DFT results

Be2Cd2HgTe5 in R3m by HSE06 hybrid DFT => average volume per atom 29.9 Å^3/atom
InGa2 in C2/m by TM => D(E) averaged from about 0.4 eV below to about 0.4 eV above EF 0.418 states/eV per atom
CHfTi2 in Cmmm by DFT (PBEsol) => D(E) averaged from about 0.2 eV below to about 0.2 eV above EF 0.793 states/eV per atom, Fermi velocity averaged over the Fermi surface 2.851 10⁵ m/s, isotropic shear modulus μ (Hill approximation) 72.11 GPa, E_VRH 184.1 GPa, Hill-averaged Poisson ratio 0.276, longitudinal wave speed cL in a polycrystal 5.457 km/s
gallium tantalate (GaTaO4) in Cmmm by SG4 => CBM effective mass 0.60 m_e
N2OZr6 in P-31m by DFT-LDA => D(E) averaged from about 0.2 eV below to about 0.2 eV above EF 0.851 states/eV per atom
SrCaMgPSb in Cmc21, on the lattice of SrCaMgAsSb by r2SCAN meta-GGA => calculated band-gap energy 1.30 eV
chalcopyrite BeGeN2, +1.6% biaxial strain in the (001) plane by HSE03 => calculated minimum direct band gap 4.102 eV [lab value: unstrained BeGeN2 (Pmc21): band gap 4.9 eV (powder, diffuse reflectance)]
Au2Co4MgMnN2 in I4/mmm by r2SCAN meta-GGA => net magnetization 0.95 Bohr magnetons per atom